Simulation summary

- Ta2Co [I4/mcm, tetragonal], (110) biaxial strain, ε = +2%: r²SCAN average volume per atom 15.6 Å³ per atom; vs measured: unstrained Ta2Co (I4/mcm): volume 15.49 Å³/atom (diffraction)
- Sc2GaP [Cmcm, orthorhombic]: rev-vdW-DF2 (remark: doubtful: it includes the strain energy of another functional's geometry) formation energy per atom -1.09 eV atom⁻¹
- Sr2Mg2Ag4AlIn3 [Cm, monoclinic]: PBEsol longitudinal acoustic velocity (polycrystalline average) 3.725 km/s, speed of sound (shear waves, polycrystal) 1.996 km/s, elastic-constant Debye temperature TD 231.5 K
- MnZn3O4 [P-43m, cubic]: r²SCAN formation energy per atom -1.68 eV atom⁻¹
- SrNiGeN [P4/nmm]: HSE06 (remark: doubtful) N(E) within ~0.2 eV of EF 0.161 states/eV per atom
- Nb2Ru [P-3m1, trigonal], under 4 GPa: LDA average volume per atom 15.7 Å³ per atom
- perovskite YRuO3: r²SCAN formation energy per atom -2.44 eV atom⁻¹
- InAl4As4Sb [R3m]: PBEsol effective mass of electrons 0.07 m₀
- La2NiCu [Amm2, orthorhombic], with the lattice vectors of La2PdCu: HSE06 calculated Eg 0.00 eV
- Ba2MgCdZn2Se6 [C2/m, monoclinic], (010) biaxial strain, ε = +0.8%: MVS calculated Eg 2.78 eV
- SrCrF6 [R-3, rhombohedral]: LDA+U calculated Eg 1.24 eV
- MoPt2Zn [P4/mmm, tetragonal]: PBEsol N(E) within ~0.2 eV of EF 0.548 states/eV per atom, average Fermi velocity 4.748 10⁵ m/s, isotropic shear modulus μ (Hill approximation) 109.4 GPa, Young's modulus (Voigt–Reuss–Hill average) 284.6 GPa, elastic stiffness c11 464.2 GPa, elastic stiffness c12 88.89 GPa
- KNiF2Cl2 [P4/mmm, tetragonal], with the lattice vectors of KTiF2Cl2: PBEsol+DMFT largest persistent d-electron local moment in the paramagnet 1.098 μB, maximum instantaneous local moment of a d shell 1.468 μB, mass enhancement factor 1.782
- ZrAuCuSn [Pmmm]: PET-OMat-S (machine-learned potential) formation energy per atom -0.31 eV atom⁻¹
- MgPo [F-43m, cubic]: PET-MAD-S 1.6 (machine-learned potential) longitudinal acoustic velocity (polycrystalline average) 2.951 km/s, speed of sound (shear waves, polycrystal) 1.465 km/s, elastic-constant Debye temperature TD 147.4 K
- MnIrTe [F-43m, cubic]: LDA (remark: without LO-TO splitting) ω_max(Γ) 189 cm-1